Computed values

1. Mo3P (trimolybdenum phosphide) (Pm-3n), constrained to the V3P lattice: HSE density of states within about 0.2 eV of the Fermi level 0.391 states/eV per atom
2. La2InGe (P4/mmm): SCAN+rVV10 density of states within about 0.2 eV of the Fermi level 0.679 states/eV per atom
3. Nb4N5 (I4/m), +1.6% biaxial strain in the (001) plane: TASK density of states within about 0.2 eV of the Fermi level 0.223 states/eV per atom
4. NiAs-type IrSn, ε_biax = +0.5% in the (11-20) plane: optB88-vdW density of states within about 0.2 eV of the Fermi level 0.392 states/eV per atom, mean Fermi velocity 7.724 10⁵ m/s, energy relative to the unstrained cell 0.571 meV/atom, mean in-plane stress, positive in tension 0.929 GPa
5. ordered Hf1.5Ti0.5Pd (P4mm), ε_biax = -0.8% in the (001) plane: DFT-LDA density of states within about 0.2 eV of the Fermi level 0.648 states/eV per atom, energy relative to the unstrained cell 0.978 meV/atom, mean in-plane stress, positive in tension -1.054 GPa
6. AlB3P2As2 (P3m1), +2% biaxial strain in the (0001) plane, other dimensions held: GFN1-xTB (tight binding) density of states within about 0.2 eV of the Fermi level 0.020 states/eV per atom, energy relative to the unstrained cell 9.993 meV/atom, mean in-plane stress, positive in tension 5.273 GPa
7. GeSi6C (P3m1): HSE12s density of states within about 0.2 eV of the Fermi level 0.048 states/eV per atom
8. Ti3SeS (Cmcm): r²SCAN (remark: doubtful) density of states within about 0.2 eV of the Fermi level 0.435 states/eV per atom
9. Ag2Ga2STe3 (P3m1), constrained to the In2Ga2STe3 lattice: rVV10 density of states within about 0.2 eV of the Fermi level 0.757 states/eV per atom
10. HfCu2 (I4/mmm): DFT-LDA density of states within about 0.2 eV of the Fermi level 0.487 states/eV per atom, mean Fermi velocity 2.841 10⁵ m/s
11. La2Ru4ZnSn3 (P-4m2): PBEsol+SOC density of states within about 0.2 eV of the Fermi level 0.502 states/eV per atom
12. Ta2VN3 (Cm), constrained to the Ta2NbN3 lattice: r2SCAN+SOC density of states within about 0.2 eV of the Fermi level 0.059 states/eV per atom
13. V5Cu (Cmmm): HISS density of states within about 0.2 eV of the Fermi level 0.556 states/eV per atom
14. ordered Sn0.25Si0.75 (Pmma), ε_[001] = -3%, uniaxial: GGA-PBEsol density of states within about 0.2 eV of the Fermi level 0.130 states/eV per atom, energy relative to the unstrained cell 4.855 meV/atom, uniaxial stress, positive in tension -2.233 GPa
15. LaAuZnAl2 (I-4m2): BLYP density of states within about 0.2 eV of the Fermi level 0.443 states/eV per atom
16. hcp rhodium metal (P63/mmc): DFT-LDA density of states within about 0.2 eV of the Fermi level 1.566 states/eV per atom, Drude plasma energy (mean over directions) 8.673 eV, Drude plasma energy (in the basal plane) 8.130 eV, Drude plasma energy (along c) 9.669 eV, resistivity times mean free path, ρλ (mean over directions) 3.605 10⁻¹⁶ Ω m², resistivity times mean free path, ρλ (in the basal plane) 4.428 10⁻¹⁶ Ω m² [measured: Rh (Fm-3m): plasma energy = 4.16 eV (from infrared Drude fit, optical), plasma energy = 5.19 eV (from infrared Drude fit, optical), product of resistivity and mean free path = 4.5 10⁻¹⁶ Ω m² (film, by Fuchs' model, Fuchs-Sondheimer fit of resistivity against thickness)]